Computed values

compound & space group & experiment & method & theoretical E$_{gap}$ [eV] \\
\hline
monoclinic HgAg$_2$SiSeS$_3$ & #7 & - & r²SCANh & 1.88 \\
spinel zinc indate & - & - & r²SCAN0 & 4.18 \\
tetragonal SnHgK$_2$Se$_4$ & #121 & SnHgK2Se4 (tetragonal): band gap = 2.01 eV & HSE06 & 2.44 \\
tetragonal Cd$_2$GeTe$_4$ & #82 & - & HSE06 & 1.29 \\
tetragonal Hg$_2$CuBS$_4$ & #82 & - & HSE06 & 1.33 \\
MgSc2S4 & Fd-3m & band gap = 3.0 eV (powder, 300 K, optical) & DD-r²SCANH & 3.12 \\
monoclinic TeSe$_4$ & #9 & Te0.2Se0.8 (alloy, P3121): band gap = 1.53 eV (film, transmittance and reflectance) & HSE06 & 1.17 \\
monoclinic ordered K$_{0.8}$Li$_{0.2}$NbO$_3$ & #6 & - & r²SCANh & 3.25 \\